Calculations on M'-LuTaO4 (P2/c) (+2.4% biaxial strain in the (100) plane, other dimensions held) with r²SCAN yield a lowest zone-centre optic mode frequency (negative when imaginary) of 66.83 cm⁻¹, a mean clamped-ion dielectric constant of 4.345 and a polarization-averaged long-wavelength refractive index of 2.085. When unstrained LuTaO4 (M'-type fergusonite, P2/a, P2/c) is measured, the electronic permittivity is 4.18 (ceramic, 300 K, infrared reflectivity fit).

Calculations on AlB2 (#191) with LDA yield a volume of 8.3 Å^3/atom.

With GFN1-xTB (tight binding), we obtain for NiSi2 (#225) (remark: without LO-TO splitting) a top zone-centre optical mode of 185 cm⁻¹.

With GGA-PBEsol, we obtain for Cd3In2GaP3Se3 (Cm) (+1.6% biaxial strain in the (010) plane, other dimensions held) a calculated lowest direct band-gap energy E_dir of 0.349 eV.